DFT results

VNi (Pm-3m, #221)
functional: r²SCAN
E_f: -0.05 eV/atom

Sc2TaFe (Imm2, #44)
functional: r²SCAN
transverse sound velocity vt of the polycrystalline aggregate: 3.000 km/s
θD^el: 377.4 K

LiMnAs (P4/nmm, #129), -1% isotropic strain within the (100) plane
functional: GGA-PBEsol
atomic volume: 16.4 Å³ per atom
experiment: unstrained LiMnAs (P4/nmm): volume = 18.72 Å³/atom (diffraction)

ScPt2Au (P4/mmm, #123)
functional: M11-L
optical reflectivity at a wavelength of 589 nm: 61.82 %
refractive index at 589 nm: 4.070
imaginary part of the refractive index at 589 nm: 4.115
refractive index at 193 nm: 1.196
imaginary part of the refractive index at 193 nm: 1.652